| Formula | Symmetry | System | Functional | Volume [Å³ per atom] | experiment |
|---|---|---|---|---|---|
| cubic Mg4ZnCd3Hg4 intermetallic | No. 215 | - | MS-PBEl | 24 | - |
| NbWSbP | Imm2 | - | DFT-PBEsol | 17 | - |
| MgFePt2 | P4/mmm | -0.5% biaxial strain in the (001) plane | DFT-HSE06 | 15 | - |
| rhombohedral GaAl4P4Bi | No. 160 | - | DFT-PBEsol | 22 | - |
| monoclinic Li2LaBiSe4 (lithium lanthanum bismuth selenide) | No. 10 | - | DFT-r2SCAN | 25 | - |
| tetragonal Nb4Si3GeTe4 | No. 121 | - | optB88-vdW | 22 | - |
| tetragonal MoIr intermetallic | No. 123 | - | PET-OMAD-S (machine-learned potential) | 15 | MoIr (Pmma): volume = 14.64 Å³/atom (diffraction) |
| tetragonal Hg2SnGeAs4 | No. 121 | - | SevenNet-0 (machine-learned potential) | 28 | - |
| cubic Y6AlSnC2 (yttrium aluminum tin carbide) | No. 225 | - | r²SCAN+SOC | 23 | - |
| triclinic Ca2Ga4Se5S3 | No. 1 | - | PET-MAD-S 1.6 (machine-learned potential) | 24 | - |
| tetragonal LaNiPdAs2 (lanthanum nickel palladium arsenide) | No. 119 | +0.5% biaxial strain in the (110) plane | DFT-r2SCAN | 19 | - |
| orthorhombic TaTiCN | No. 25 | - | r²SCAN-L | 11 | - |
| BaScSiF | P4/nmm | -1.5% biaxial strain in the (100) plane | MACE-MPA-0 (machine-learned potential) | 25 | - |
| rhombohedral Hf2CrMn3 intermetallic | No. 166 | -1.5% uniaxial strain along [1-100] | MACE-MPA-0 (machine-learned potential) | 15 | - |
| tetragonal Ga2AlP2As | No. 119 | - | DFT-PBEsol | 21 | - |
| cubic LiScPtSn intermetallic | No. 216 | +3% biaxial strain in the (001) plane | DFT-PBEsol | 17 | - |